Calculated properties

Within DFT-PBE, monoclinic In₂Al₃P₂As₃ in Cm, monoclinic ([001] axis strained by +2.4%, remaining dimensions unchanged) is found to have a mean distance to the nearest neighbour of 2.469 Å, a shortest distance from Al to its first shell of neighbours of 2.378 Å and a longest distance from Al to its first shell of neighbours of 2.526 Å.
Within DFT (LDA), Mg5S3SeTe in Imm2 (remark: doubtful) is found to have a hole mass (harmonic mean over directions) of 0.609 m_e.
As measured, PtPdMn2 (alloy, P4/mmm) has an ordered moment of 4.09 μB (for Mn, 296 K, neutron powder diffraction). monoclinic Pt-Pd-Mn compound PtPdMn₂ in C2/m, monoclinic was studied in WC (remark: not the ground state), where its density of states within about 0.2 eV of the Fermi level equals 0.931 states/eV per atom, its mean Fermi velocity equals 3.463 10⁵ m/s, its spin polarisation near the Fermi level equals -5.89 % and its largest spin moment on one atom equals 3.638 μB.
tetragonal yttrium indium nitride YInN₂ in P4/mmm, tetragonal was studied in DFT-PBE, where its volume equals 14 Å³ per atom.
Within SCAN, cubic ordered Al₀.₇₅Ga₀.₂₅N in Pm-3m, cubic (remark: doubtful; without LO-TO splitting) is found to have a highest zone-center phonon of 745 cm⁻¹.
Ge3SiO8 in C2/m (-1.6% uniaxial strain along [001]) was studied in DFT-PBEsol, where its electron effective mass equals 0.28 electron masses.
trigonal manganese cobalt gallium silicide Mn₃Co₆Ga₂Si in P-3m1, trigonal was studied in DFT (LDA), where its density of states within about 0.4 eV of the Fermi level equals 0.561 states/eV per atom and its largest spin moment on one atom equals 2.598 μB.
Within WC, rhombohedral scandium ruthenium iron oxide ScRuFe₂O₆ in R3, rhombohedral (remark: doubtful: it includes the strain energy of another functional's geometry) is found to have a formation energy of -1.8 eV per atom.
rhombohedral Al₂PBi in R3m, rhombohedral was studied in RPBE, where its density of states at the Fermi level equals 0.024 states/eV per atom.
Within DFT-r2SCAN, orthorhombic ordered Sn₀.₅Ge₀.₂₅Si₀.₂₅ in Pmm2, orthorhombic ((100) in-plane biaxial strain of +0.75%) is found to have a calculated band gap of 0.0 eV.
Within Stillinger-Weber (force field), ZnHgSeTe in Pmm2 (+1% biaxial strain in the (100) plane, other dimensions held) is found to have an energy relative to the unstrained cell of 2.181 meV/atom and a mean in-plane stress, positive in tension of 1.232 GPa.
hexagonal WMoS₂Te₂ in P-6m2, hexagonal was studied in rev-vdW-DF2, where its elastic constant C44 equals 20.82 GPa and its Poisson's ratio (Hill average) equals 0.228.
rhombohedral ordered Al₀.₅In₁.₅O₃ in R3, rhombohedral was studied in MACE-MPA-0 (machine-learned potential), where its bulk modulus equals 165 GPa.
In the lab, unstrained CuI (γ, F-43m) shows a hole mass of 1.4 m_e. Within rSCAN, γ-CuI in F-43m (+2% biaxial strain in the (111) plane, other dimensions held) is found to have a hole mass (harmonic mean over directions) of 0.589 m_e.
ErTaO4 in I-4m2 was studied in MACE-MPA-0 (machine-learned potential), where its bulk modulus equals 167 GPa.
orthorhombic scandium zirconium hafnium oxide Sc₂ZrHfO₇ in Cmc2₁, orthorhombic was studied in DFT-HSE06, where its calculated band gap equals 4.7 eV.
In the lab, unstrained Co (P63/mmc) shows a saturation moment per atom of 1.72 μB (bulk). alpha-Co ((0001) in-plane biaxial strain of -0.8%) was studied in DFT-PBE, where its magnetic moment equals 1.6 μB per atom.
Within DFT (LDA), an isolated sheet of molybdenum rhenium sulfide MoReS₄ is found to have a work function of 4.7 eV.
Experiment gives YSb (Fm-3m) at ambient pressure a volume of 29.28 Å³/atom (diffraction). Within DFT-PBE, rocksalt YSb (at 4.5 GPa) is found to have a volume of 28 Å³ per atom.
Within DFT-PBEsol, hexagonal NiTe ((0001) in-plane biaxial strain of -0.5%) (remark: without LO-TO splitting) is found to have a highest zone-center phonon of 212 cm⁻¹.
Within RPBE, Ti3PtSi4 in Pm is found to have a density of states within about 0.2 eV of the Fermi level of 0.618 states/eV per atom.
Within DFT-r2SCAN, rhombohedral CdZnSi₂O₆ in R3, rhombohedral ((0001) in-plane biaxial strain of +3%) is found to have a lattice constant a of 4.976 Å, a lattice constant c of 14.29 Å, a density of 5.363 g/cm³, a mean distance to the nearest neighbour of 1.866 Å, a shortest distance from Si to its first shell of neighbours of 1.780 Å and a longest distance from Si to its first shell of neighbours of 1.892 Å.
Within PET-OMat-S (machine-learned potential), L12 ScPt₃ is found to have a shear modulus (Hill average) of 82.05 GPa, a Young's modulus (Hill average) of 215.9 GPa, an elastic constant C11 of 268.9 GPa, an elastic constant C12 of 158.6 GPa, an elastic constant C44 of 107.1 GPa and a Poisson's ratio (Hill average) of 0.316.
MgCdZnO3 in P3m1 was studied in DFT-PBEsol, where its lattice constant a equals 3.343 Å, its lattice constant c equals 16.34 Å, its density equals 5.251 g/cm³, its mean distance to the nearest neighbour equals 2.012 Å, its shortest distance from Mg to its first shell of neighbours equals 1.963 Å and its longest distance from Mg to its first shell of neighbours equals 2.016 Å.